Simulation summary

A sheet of cerium tritelluride (CeTe$_3$) (Cmcm, #63) (1L) was studied in PBE+D3(BJ), where its formation energy equals -0.9 eV/atom.
Within PET-MAD-S 1.6+D3(BJ) (machine-learned potential), AlIn$_7$P$_6$As$_2$ (C2, #5) is found to have a formation energy of -0.4 eV/atom.
Within GGA-PBE, zirconium titanate (ZrTiO$_4$) (I-4m2, #119) is found to have a formation energy of -3.2 eV/atom. In experiments on ZrTiO4 (alloy, Pbcn), the formation enthalpy is -2024 kJ/mol (298 K, oxide-melt solution calorimetry).
ilmenite potassium metaantimonate was studied in GGA-PBE (remark: doubtful: it includes the strain energy of another functional's geometry), where its formation energy equals -1.5 eV/atom.
A sheet of Bi$_2$ScSbSe$_2$Te$_4$ (Pm, #6) (1L) was studied in MS2 (remark: doubtful: it includes the strain energy of another functional's geometry), where its formation energy equals -0.5 eV/atom.
Within GGA-PBEsol, Nb$_4$P$_4$SeS$_3$ (C2, #5) is found to have a formation energy of -0.9 eV/atom.
Within LDA, SrCaH$_4$ (Pmc2$_1$, #26) (remark: doubtful: it includes the strain energy of another functional's geometry) is found to have a formation energy of -0.7 eV/atom.
ScIn$_3$O$_6$ (Cm, #8) was studied in r²SCAN, where its formation energy equals -2.3 eV/atom.